First-principles data

Crystal & Symmetry & System & Method & Remark & Result & expt. \\
\hline
Ba(OH)I & P6$_{3}$mc & (20$\bar{2}$1) surface plane & r2SCAN+rVV10 & perhaps lowered by a distortion & surface energy σ 0.39 J m⁻² & - \\
ordered Cd$_{0.5}$Zn$_{0.5}$Sb & P2$_{1}$2$_{1}$2$_{1}$ & - & DFT (r2SCAN) & - & calculated Kane energy at the minimum direct band gap 2.19 eV & - \\
NaLiTe & Pnma & - & HSE06+D3 & - & cell volume per atom 22.0 Å³/atom & volume 25.07 Å³/atom (diffraction) \\
γ-CuMoO$_{4}$ & - & - & r2SCAN+U, with HSE06's ε∞ & - & highest phonon frequency at Γ with the non-analytical term correction 1021 cm⁻¹; zero-frequency birefringence 0.737 & - \\
CdIn$_{3}$AsTe$_{4}$ & P1 & - & HSE06 with spin-orbit coupling where it matters, at 300 K & - & HSE06 electron DOS mass 0.10 m_0 & - \\
CuNbO$_{3}$ & R3c & - & hybrid DFT (HSE06) & with a line 85% as strong at 522 cm⁻¹ & HSE06 frequency of the most intense IR mode 317 cm⁻¹ & - \\
SrO$_{2}$ & Immm & - & Boltzmann equation in the hybrid HSE06 & - & wave-like tunneling fraction of κ$_{L}$ at 300 K from the Boltzmann transport equation with HSE06 3.93 %; κ$_{L}$ anisotropy (max/min) at 300 K from the HSE06 phonon BTE 1.60; lattice thermal conductivity along the least conductive direction at 300 K (BTE, HSE06) 4.13 W m⁻¹ K⁻¹; average phonon linewidth as a percentage of frequency at 300 K from a BTE calculation at the HSE06 level 6.72 %; mean phonon thermal conductivity at 300 K from Boltzmann transport with the HSE06 hybrid functional 5.18 W m⁻¹ K⁻¹; orientation-averaged phonon thermal conductivity at 300 K for a crystallite size of 20 nm, calculated with the HSE06 hybrid functional 2.49 W m⁻¹ K⁻¹ & - \\
Ti$_{4}$SiN$_{2}$ & Cmcm & (023) surface plane & DFT (r2SCAN) & - & surface energy σ 2.18 J m⁻² & - \\
Ta$_{3}$B$_{4}$ & Immm & - & DFT (r2SCAN) & - & compression modulus 309 GPa & - \\
AuScO$_{2}$ & R$\bar{3}$m & - & DFT (r2SCAN) & - & a-axis lattice thermal conductivity at 300 K (r2SCAN, phonon BTE) 14.95 W m⁻¹ K⁻¹; phonon thermal conductivity along b at 300 K from r²SCAN Boltzmann transport calculations 14.95 W m⁻¹ K⁻¹; r2SCAN BTE lattice thermal conductivity along c at 300 K 20.49 W m⁻¹ K⁻¹; phonon MFP at 50% of cumulative κ$_{L}$ at 300 K from the Boltzmann transport equation with r2SCAN 40.7 nm; isotopically pure average lattice thermal conductivity at 300 K (r2SCAN, BTE) 16.80 W m⁻¹ K⁻¹; Γ$_{4ph}$/Γ$_{total}$ of heat-carrying phonons at 300 K (r2SCAN, BTE) 14.7 % & - \\
SrLa$_{3}$Te$_{4}$ & R$\bar{3}$m & (01$\bar{1}$5) surface plane & r2SCAN+rVV10 & - & vacuum work function 2.36 eV & - \\
NbPt$_{6}$Ga & P4/mmm & - & DFT (r2SCAN) & - & cell volume per atom 15.3 Å³/atom & - \\
Ag$_{2}$GaBSe$_{4}$ & I$\bar{4}$ & - & r2SCAN's bands fitted to HSE06's (with spin-orbit coupling) & - & HSE06+SOC band gap of the bands used 1.88 eV & - \\
Ba6NiAg2 & P21/c & - & r2SCAN+rVV10 & the magnetic order is undecided & largest local moment 0.03 μ_B; μ_0M_s 0.02 T; magnitude of the spin polarisation P at the Fermi energy 8 % & - \\
VPt$_{8}$ & I4/mmm & (301) surface plane & DFT (r2SCAN) & - & surface energy σ 1.81 J m⁻² & - \\
Ba$_{3}$MoN$_{3}$ & P6$_{3}$/m & - & hybrid DFT (HSE06) & - & calculated band gap 0.00 eV & - \\